DFT results

GGA-PBEsol run on Ga2GeSe (I-42d, no. 122) finished: bulk modulus K = 57 GPa
r²SCAN run on (10-11) Rh3CaB2 surface (P6/mmm, no. 191) finished: E_surf = 1.9 J/m^2
r²SCAN run on TaTiN (P3m1, no. 156) finished: calculated band-gap energy = 0.0 eV
r²SCAN run on wolframite-type manganese molybdate (P2/c, no. 13) finished: bulk modulus K = 130 GPa
r²SCAN run on rock-salt LuSe (Fm-3m) finished: average volume per atom = 22 Å³/atom; vs experiment: volume 21.67 Å³/atom (diffraction)
r²SCAN run on Al4Mn3 (Immm, no. 71) (remark: the magnetic order is undecided) finished: net magnetization = 0.0 Bohr magnetons per atom
HSE run on CrSmTeO6 (P-31c, no. 163) (remark: 4f levels left out) finished: calculated band-gap energy = 4.6 eV
r²SCAN run on Ti2Si (P-62m, no. 189) finished: ΔH_f = -0.7 eV per atom